Relaxed structures from a DFT study of I on Se's site in GeSe2 (I-42d)

They can include metastable forms and reference structures, such as a clean host or a free molecule. Learned potentials proposed many of the starting structures, and made any amorphous part.

A periodic cell (Ge16ISe31, net moment 1 μB), relaxed in HSE06:
48
Lattice="-11.5864 0 0 0 -11.5864 0 -5.7932 -5.7932 9.6418" pbc="T T T"
Ge -5.786 -11.591 0.017
Ge -0.086 -0.204 0.092
Se -1.401 -7.21 1.142
Se -1.628 -1.751 1.114
Se -4.365 -10.134 1.216
I -9.81 -9.774 1.163
Se -7.202 -7.227 1.169
Se -10.187 -4.373 1.204
Se -4.358 -4.306 1.17
Se -7.22 -1.449 1.21
Ge -5.766 -8.643 2.402
Ge -11.692 -2.986 2.399
Ge -5.803 -2.908 2.412
Ge -11.537 -8.442 2.51
Se -10.223 -13.085 3.525
Se -12.925 -10.048 3.534
Se -4.262 -7.219 3.538
Se -7.284 -4.335 3.573
Se -4.365 -13.103 3.665
Se -7.152 -10.029 3.721
Se -13.037 -4.411 3.717
Se -10.114 -7.092 3.794
Ge -14.438 -8.671 4.754
Ge -8.733 -2.882 4.752
Ge -8.661 -8.621 4.878
Ge -14.499 -2.95 4.857
Se -7.292 -13.016 5.922
Se -4.274 -10.152 5.903
Se -13.048 -13.054 5.999
Se -10.116 -10.114 5.99
Se -13.041 -7.254 6.009
Se -10.127 -4.287 6.044
Se -7.244 -7.19 6.085
Se -4.344 -4.364 6.093
Ge -14.448 -11.559 7.168
Ge -8.7 -11.593 7.169
Ge -14.518 -5.869 7.247
Ge -8.683 -5.72 7.251
Se -15.975 -12.957 8.294
Se -13.026 -16.006 8.398
Se -10.129 -13.005 8.412
Se -13.03 -10.142 8.415
Se -7.266 -10.147 8.353
Se -15.905 -7.327 8.44
Se -10.115 -7.185 8.434
Se -7.198 -15.993 8.488
Ge -11.566 -11.564 9.614
Ge -5.792 -11.542 9.558

A periodic cell (Ge16ISe31, charge -1), relaxed in HSE06:
48
Lattice="-11.5864 0 0 0 -11.5864 0 -5.7932 -5.7932 9.6418" pbc="T T T"
Ge -5.784 -5.737 0.013
Ge -0.103 -5.697 0.008
I -10.311 -10.08 1.12
Se -4.24 -10.105 1.212
Se -7.181 -7.224 1.206
Se -1.541 -7.134 1.213
Se -4.3 -4.317 1.195
Se -10.332 -4.223 1.232
Se -7.085 -1.386 1.243
Se -1.458 -1.195 1.575
Ge -5.741 -8.692 2.378
Ge -5.713 -2.88 2.434
Ge -11.66 -8.472 2.483
Ge -11.764 -2.835 2.532
Se -7.236 -10.114 3.539
Se -7.232 -4.314 3.537
Se -10.124 -13.061 3.594
Se -4.38 -7.225 3.635
Se -13.054 -9.979 3.654
Se -10.149 -7.139 3.691
Se -4.365 -13.086 3.774
Se -13.019 -4.327 3.867
Ge -8.695 -8.689 4.728
Ge -8.665 -2.886 4.768
Ge -14.502 -8.591 4.893
Ge -14.516 -14.499 5.004
Se -7.314 -7.127 5.794
Se -10.119 -10.138 5.944
Se -7.245 -13.061 6.018
Se -13.061 -7.147 6.034
Se -10.136 -4.255 5.994
Se -13.1 -12.957 6.118
Se -4.356 -10.048 6.074
Se -4.345 -4.309 6.277
Ge -8.713 -5.727 7.134
Ge -8.731 -11.63 7.159
Ge -14.52 -11.48 7.297
Ge -14.449 -5.778 7.401
Se -7.329 -10.137 8.339
Se -10.133 -7.217 8.327
Se -12.861 -15.893 8.41
Se -10.216 -12.993 8.394
Se -7.088 -16.361 8.47
Se -15.977 -12.899 8.492
Se -13.06 -10.076 8.523
Ge -6.472 -7.185 8.854
Se -15.527 -7.148 8.9
Ge -11.459 -17.345 9.625

A periodic cell (Ge16ISe31, charge -2, net moment 1 μB), relaxed in HSE06:
48
Lattice="-11.5864 0 0 0 -11.5864 0 -5.7932 -5.7932 9.6418" pbc="T T T"
Ge -5.749 -5.754 0.004
Ge -11.694 -11.599 0.521
I -9.319 -9.782 0.944
Se -1.722 -1.905 1.02
Se -7.227 -7.257 1.085
Se -4.293 -4.234 1.109
Se -4.418 -10.147 1.195
Se -1.403 -7.24 1.235
Se -10.26 -4.4 1.246
Se -7.211 -1.436 1.178
Ge -11.426 -8.734 2.364
Ge -5.834 -8.671 2.389
Ge -11.794 -2.994 2.388
Ge -5.769 -2.884 2.371
Se -10.255 -13.1 3.488
Se -13.094 -10.124 3.518
Se -4.335 -7.258 3.526
Se -7.277 -4.329 3.483
Se -4.377 -13.098 3.689
Se -7.127 -10.047 3.809
Se -10.192 -7.189 3.78
Se -13.033 -4.429 3.816
Ge -8.752 -2.908 4.692
Ge -2.949 -8.754 4.753
Ge -8.683 -8.598 4.868
Ge -2.951 -2.972 4.892
Se -7.319 -13.032 5.865
Se -13.124 -13.036 6.032
Se -10.113 -10.129 5.983
Se -4.4 -10.131 6.035
Se -13.177 -7.281 5.98
Se -10.092 -4.35 5.996
Se -7.233 -7.23 6.119
Se -4.394 -4.345 6.148
Ge -8.719 -11.631 7.152
Ge -14.517 -11.536 7.216
Ge -14.613 -5.918 7.303
Ge -8.612 -5.7 7.283
Se -12.865 -16.091 8.127
Se -7.289 -10.202 8.344
Se -15.995 -12.962 8.352
Se -10.147 -13.019 8.414
Se -13.037 -10.147 8.435
Se -10.067 -7.21 8.402
Se -7.24 -15.964 8.578
Se -16.022 -7.199 8.602
Ge -5.861 -11.596 9.622
Ge -11.564 -5.825 9.579

A periodic cell (Ge16ISe31, charge -3), relaxed in HSE06:
48
Lattice="-11.5864 0 0 0 -11.5864 0 -5.7932 -5.7932 9.6418" pbc="T T T"
Ge -5.748 -5.76 0.116
Ge -0.174 -5.785 0.059
Ge -11.516 -11.523 0.46
I -9.005 -10.002 1.011
Se -7.251 -7.368 1.063
Se -4.225 -4.202 1.111
Se -1.645 -1.777 1.056
Se -4.422 -10.172 1.191
Se -10.291 -4.358 1.23
Se -7.18 -1.425 1.183
Se -1.622 -6.971 1.406
Ge -11.673 -8.869 2.037
Ge -5.709 -2.855 2.349
Ge -5.864 -8.742 2.408
Ge -11.765 -2.933 2.407
Se -10.209 -13.075 3.519
Se -13.202 -10.174 3.519
Se -7.222 -4.293 3.467
Se -10.309 -7.357 3.582
Se -4.376 -7.319 3.564
Se -4.369 -13.047 3.697
Se -13.028 -4.342 3.842
Se -7.082 -10.07 3.934
Ge -8.702 -2.894 4.699
Ge -2.975 -8.815 4.786
Ge -8.786 -8.617 4.771
Ge -14.532 -14.488 4.923
Se -7.314 -13.018 5.922
Se -13.161 -7.299 5.9
Se -10.163 -10.152 5.965
Se -7.306 -7.235 6.016
Se -10.071 -4.345 5.952
Se -13.152 -13.006 6.147
Se -4.425 -10.15 6.14
Se -4.371 -4.335 6.122
Ge -8.751 -11.596 7.17
Ge -14.553 -5.915 7.23
Ge -8.594 -5.694 7.254
Ge -14.569 -11.55 7.356
Se -12.723 -16.141 7.935
Se -7.281 -10.166 8.313
Se -10.17 -12.982 8.43
Se -10.014 -7.21 8.41
Se -7.201 -15.959 8.548
Se -16.034 -12.992 8.525
Se -13.062 -10.165 8.538
Se -15.985 -7.205 8.487
Ge -11.555 -5.823 9.54

A periodic cell (Ge16ISe31, charge +1), relaxed in DD-RSH-CAM:
48
Lattice="-11.5864 0 0 0 -11.5864 0 -5.7932 -5.7932 9.6418" pbc="T T T"
Ge -5.785 -0.004 0.006
I -10.118 -10.147 1.208
Se -4.371 -10.143 1.215
Se -7.214 -7.243 1.204
Se -1.445 -7.219 1.161
Se -10.156 -4.349 1.204
Se -4.383 -4.35 1.209
Se -7.213 -1.455 1.195
Se -1.446 -1.48 1.223
Ge -5.788 -8.681 2.408
Ge -11.581 -2.929 2.426
Ge -5.795 -2.897 2.413
Ge -11.679 -8.473 2.575
Se -10.161 -13.071 3.628
Se -4.337 -13.063 3.608
Se -12.999 -10.073 3.646
Se -7.224 -10.103 3.633
Se -4.33 -7.263 3.607
Se -10.06 -7.186 3.643
Se -13.046 -4.333 3.616
Se -7.245 -4.312 3.622
Ge -8.686 -14.474 4.824
Ge -2.935 -8.695 4.844
Ge -2.899 -2.897 4.818
Ge -8.671 -8.697 4.851
Se -13.06 -13.042 6.021
Se -7.271 -13.035 6.039
Se -4.335 -10.181 6.005
Se -10.12 -10.131 6.025
Se -13.061 -7.281 6.036
Se -7.273 -7.208 6.017
Se -4.32 -4.358 6.014
Se -10.132 -4.309 6.037
Ge -14.479 -11.595 7.226
Ge -8.698 -11.584 7.231
Ge -14.455 -5.782 7.197
Ge -8.729 -5.783 7.206
Se -13.012 -15.961 8.42
Se -7.197 -15.989 8.389
Se -15.958 -13.001 8.416
Se -10.134 -13.006 8.441
Se -13.04 -10.169 8.429
Se -7.26 -10.144 8.428
Se -15.839 -7.294 8.406
Se -10.118 -7.214 8.45
Ge -5.883 -6.008 9.461
Ge -11.59 -11.585 9.638
Ge -5.789 -11.549 9.612

A periodic cell (Ge16ISe31, net moment 1 μB), relaxed in DD-RSH-CAM:
48
Lattice="-11.5864 0 0 0 -11.5864 0 -5.7932 -5.7932 9.6418" pbc="T T T"
Ge -5.785 -0.004 0.009
Ge -0.089 -0.205 0.092
Se -1.39 -7.213 1.143
Se -1.625 -1.756 1.111
Se -4.376 -10.135 1.216
I -9.814 -9.768 1.156
Se -7.198 -7.228 1.172
Se -10.193 -4.373 1.202
Se -4.364 -4.306 1.171
Se -7.21 -1.449 1.207
Ge -5.766 -8.641 2.406
Ge -11.694 -2.989 2.399
Ge -5.803 -2.909 2.414
Ge -11.531 -8.443 2.513
Se -10.224 -13.093 3.526
Se -12.924 -10.042 3.534
Se -4.26 -7.219 3.538
Se -7.285 -4.332 3.574
Se -4.365 -13.104 3.665
Se -7.152 -10.029 3.718
Se -13.036 -4.409 3.72
Se -10.114 -7.089 3.796
Ge -14.439 -8.671 4.753
Ge -8.732 -2.882 4.753
Ge -8.662 -8.621 4.872
Ge -14.499 -2.949 4.854
Se -7.293 -13.014 5.921
Se -4.269 -10.153 5.902
Se -13.054 -13.055 6.001
Se -10.107 -10.113 5.99
Se -13.047 -7.254 6.008
Se -10.122 -4.289 6.04
Se -7.256 -7.189 6.085
Se -4.335 -4.364 6.094
Ge -14.451 -11.561 7.17
Ge -8.697 -11.594 7.169
Ge -14.517 -5.869 7.251
Ge -8.685 -5.718 7.256
Se -15.973 -12.958 8.299
Se -13.028 -16.004 8.398
Se -10.13 -12.997 8.411
Se -13.029 -10.149 8.413
Se -7.266 -10.149 8.353
Se -15.907 -7.322 8.444
Se -10.113 -7.187 8.435
Se -7.197 -15.995 8.491
Ge -11.568 -11.564 9.615
Ge -5.793 -11.542 9.555

A periodic cell (Ge16ISe31, charge -1), relaxed in DD-RSH-CAM with forces of up to 0.11 eV/Å left:
48
Lattice="-11.5864 0 0 0 -11.5864 0 -5.7932 -5.7932 9.6418" pbc="T T T"
Ge -5.784 -5.736 0.003
Ge -0.102 -5.693 0.008
I -10.328 -10.082 1.121
Se -4.247 -10.106 1.207
Se -7.163 -7.223 1.209
Se -1.535 -7.128 1.214
Se -4.31 -4.316 1.191
Se -10.34 -4.219 1.235
Se -7.076 -1.386 1.24
Se -1.466 -1.202 1.576
Ge -5.74 -8.697 2.384
Ge -5.715 -2.881 2.434
Ge -11.659 -8.467 2.485
Ge -11.767 -2.833 2.536
Se -7.235 -10.116 3.542
Se -7.233 -4.315 3.532
Se -10.126 -13.068 3.599
Se -4.383 -7.225 3.633
Se -13.048 -9.977 3.651
Se -10.147 -7.14 3.692
Se -4.368 -13.091 3.773
Se -13.021 -4.321 3.871
Ge -8.693 -8.689 4.724
Ge -8.659 -2.887 4.767
Ge -14.503 -8.592 4.882
Ge -14.517 -14.496 5.005
Se -7.316 -7.13 5.794
Se -10.112 -10.138 5.938
Se -7.248 -13.057 6.014
Se -13.075 -7.149 6.031
Se -10.13 -4.252 5.991
Se -13.107 -12.957 6.125
Se -4.344 -10.047 6.075
Se -4.329 -4.31 6.286
Ge -8.711 -5.727 7.127
Ge -8.732 -11.631 7.16
Ge -14.521 -11.481 7.304
Ge -14.445 -5.782 7.412
Se -7.331 -10.139 8.339
Se -10.13 -7.209 8.322
Se -12.857 -15.887 8.407
Se -10.219 -12.992 8.39
Se -7.09 -16.372 8.471
Se -15.981 -12.896 8.494
Se -13.062 -10.073 8.522
Ge -6.47 -7.191 8.86
Se -15.524 -7.148 8.909
Ge -11.46 -17.344 9.619

A periodic cell (Ge16ISe31, charge -2, net moment 1 μB), relaxed in DD-RSH-CAM with forces of up to 0.12 eV/Å left:
48
Lattice="-11.5864 0 0 0 -11.5864 0 -5.7932 -5.7932 9.6418" pbc="T T T"
Ge -5.754 -5.756 0.007
Ge -11.688 -11.601 0.528
I -9.298 -9.768 0.945
Se -1.723 -1.909 1.021
Se -7.225 -7.256 1.093
Se -4.297 -4.239 1.109
Se -4.407 -10.147 1.187
Se -1.404 -7.243 1.236
Se -10.254 -4.396 1.24
Se -7.214 -1.439 1.171
Ge -11.424 -8.733 2.357
Ge -5.831 -8.679 2.379
Ge -11.795 -3 2.382
Ge -5.772 -2.884 2.364
Se -10.256 -13.111 3.483
Se -13.094 -10.108 3.515
Se -4.338 -7.267 3.522
Se -7.278 -4.321 3.483
Se -4.379 -13.111 3.69
Se -7.135 -10.035 3.8
Se -10.191 -7.199 3.778
Se -13.031 -4.416 3.824
Ge -8.752 -2.906 4.694
Ge -2.954 -8.754 4.755
Ge -8.686 -8.602 4.878
Ge -2.95 -2.969 4.904
Se -7.319 -13.028 5.864
Se -13.118 -13.034 6.036
Se -10.121 -10.128 5.989
Se -4.402 -10.134 6.034
Se -13.184 -7.277 5.973
Se -10.091 -4.353 5.991
Se -7.234 -7.229 6.116
Se -4.393 -4.347 6.15
Ge -8.717 -11.626 7.149
Ge -14.521 -11.54 7.214
Ge -14.61 -5.914 7.304
Ge -8.616 -5.704 7.279
Se -12.868 -16.092 8.13
Se -7.288 -10.206 8.348
Se -15.993 -12.96 8.364
Se -10.148 -13.006 8.41
Se -13.04 -10.157 8.432
Se -10.066 -7.203 8.411
Se -7.237 -15.981 8.576
Se -16.02 -7.193 8.602
Ge -5.86 -11.595 9.629
Ge -11.567 -5.821 9.582

A periodic cell (Ge16ISe31, charge -3), relaxed in DD-RSH-CAM:
48
Lattice="-11.5864 0 0 0 -11.5864 0 -5.7932 -5.7932 9.6418" pbc="T T T"
Ge -5.75 -5.758 0.103
Ge -0.175 -5.785 0.058
Ge -11.523 -11.516 0.462
I -8.996 -10.01 1.02
Se -7.24 -7.344 1.075
Se -4.234 -4.224 1.12
Se -1.637 -1.782 1.056
Se -4.428 -10.169 1.187
Se -10.292 -4.361 1.23
Se -7.181 -1.429 1.182
Se -1.615 -6.973 1.408
Ge -11.666 -8.871 2.039
Ge -5.714 -2.86 2.345
Ge -5.863 -8.739 2.407
Ge -11.762 -2.936 2.407
Se -10.21 -13.074 3.518
Se -13.199 -10.171 3.521
Se -7.228 -4.283 3.474
Se -10.306 -7.357 3.582
Se -4.375 -7.321 3.567
Se -4.366 -13.053 3.685
Se -13.028 -4.341 3.842
Se -7.079 -10.063 3.936
Ge -8.71 -2.891 4.703
Ge -2.973 -8.812 4.787
Ge -8.784 -8.617 4.771
Ge -14.534 -14.489 4.919
Se -7.314 -13.019 5.921
Se -13.162 -7.297 5.902
Se -10.156 -10.153 5.967
Se -7.307 -7.239 6.017
Se -10.069 -4.354 5.95
Se -13.155 -13.006 6.141
Se -4.418 -10.149 6.14
Se -4.368 -4.335 6.121
Ge -8.745 -11.596 7.169
Ge -14.554 -5.914 7.232
Ge -8.595 -5.7 7.254
Ge -14.572 -11.557 7.354
Se -12.727 -16.14 7.932
Se -7.279 -10.166 8.311
Se -10.169 -12.976 8.43
Se -10.021 -7.205 8.415
Se -7.208 -15.958 8.542
Se -16.035 -12.992 8.529
Se -13.065 -10.168 8.533
Se -15.987 -7.198 8.488
Ge -11.563 -5.82 9.541

A periodic cell (Ge16ISe31, net moment 1 μB), relaxed in HSE06:
48
Lattice="-11.5864 0 0 0 -11.5864 0 -5.7932 -5.7932 9.6418" pbc="T T T"
Ge -0.1 -5.704 0.014
Ge -5.766 -0.044 0
I -9.802 -10.51 1.232
Se -4.37 -10.149 1.196
Se -7.212 -7.254 1.2
Se -4.374 -4.369 1.225
Se -10.182 -4.318 1.205
Se -7.18 -1.487 1.224
Se -1.616 -6.947 1.293
Se -1.398 -1.492 1.26
Ge -11.665 -8.482 2.329
Ge -5.778 -8.685 2.403
Ge -11.582 -2.944 2.493
Ge -5.769 -2.92 2.455
Se -4.325 -13.062 3.641
Se -13.007 -10.064 3.555
Se -4.325 -7.289 3.63
Se -10.126 -7.13 3.63
Se -7.241 -4.333 3.643
Se -7.235 -10.063 3.651
Se -13.052 -4.336 3.7
Se -10.177 -13.116 3.756
Ge -2.901 -8.768 4.807
Ge -8.736 -8.615 4.793
Ge -14.489 -14.479 4.883
Ge -8.657 -14.509 4.895
Se -4.347 -10.201 6.022
Se -10.129 -10.129 5.958
Se -13.05 -7.302 5.974
Se -7.265 -7.237 6.03
Se -13.082 -13.05 6.121
Se -7.248 -13.021 6.057
Se -4.317 -4.377 6.056
Se -10.075 -4.332 6.15
Ge -8.698 -11.537 7.2
Ge -14.449 -5.858 7.183
Ge -14.527 -11.602 7.294
Ge -8.645 -5.806 7.292
Se -12.948 -16.025 8.341
Se -7.247 -10.074 8.348
Se -15.899 -7.39 8.264
Se -10.156 -12.959 8.396
Se -7.131 -16.017 8.513
Se -16.017 -12.979 8.518
Se -13.082 -10.148 8.474
Se -10.053 -7.257 8.508
Ge -5.747 -6.039 9.537
Ge -11.605 -11.574 9.639

A periodic cell (Ge16ISe31, net moment 1 μB), relaxed in DD-RSH-CAM:
48
Lattice="-11.5864 0 0 0 -11.5864 0 -5.7932 -5.7932 9.6418" pbc="T T T"
Ge -0.092 -5.704 0.01
Ge -5.761 -0.044 0.003
I -9.808 -10.512 1.233
Se -4.371 -10.15 1.204
Se -7.209 -7.252 1.192
Se -4.378 -4.365 1.228
Se -10.184 -4.316 1.205
Se -7.179 -1.488 1.219
Se -1.607 -6.944 1.286
Se -1.391 -1.495 1.256
Ge -11.675 -8.476 2.338
Ge -5.781 -8.683 2.401
Ge -11.58 -2.943 2.495
Ge -5.773 -2.918 2.454
Se -4.323 -13.069 3.637
Se -13.012 -10.06 3.555
Se -7.237 -10.06 3.647
Se -4.331 -7.292 3.631
Se -10.136 -7.137 3.642
Se -7.238 -4.333 3.644
Se -13.045 -4.338 3.702
Se -10.175 -13.115 3.754
Ge -2.9 -8.761 4.808
Ge -8.736 -8.615 4.796
Ge -14.484 -14.481 4.88
Ge -8.656 -14.505 4.89
Se -4.343 -10.2 6.016
Se -10.129 -10.129 5.955
Se -13.048 -7.304 5.982
Se -7.268 -7.236 6.027
Se -13.09 -13.042 6.119
Se -7.257 -13.021 6.066
Se -4.31 -4.375 6.053
Se -10.067 -4.324 6.148
Ge -8.701 -11.532 7.205
Ge -14.45 -5.86 7.183
Ge -14.535 -11.602 7.295
Ge -8.646 -5.805 7.289
Se -12.948 -16.036 8.342
Se -15.899 -7.392 8.261
Se -10.152 -12.958 8.402
Se -7.25 -10.076 8.357
Se -7.129 -16.023 8.506
Se -16.015 -12.988 8.519
Se -13.086 -10.157 8.473
Se -10.053 -7.254 8.506
Ge -5.745 -6.04 9.533
Ge -11.602 -11.57 9.638
